compound; space group; functional; remark; result; expt.
FePt2Pd; #123; EAM (force field); not the ground state; lowest optical phonon at the zone centre (negative if imaginary) 110.8 cm⁻¹; -
HfSi7C8; #156; RPBE; -; electron effective mass 0.50 m_e; -
rock-salt InAs; Fm-3m; GGA-PBEsol; -; volume 22.6 Å³/atom; InAs (F-43m): volume 27.79 Å³/atom (diffraction)
ordered In0.5GaAl0.5O3; #8; SevenNet-0 (machine-learned potential); -; formation energy -2.07 eV/atom; -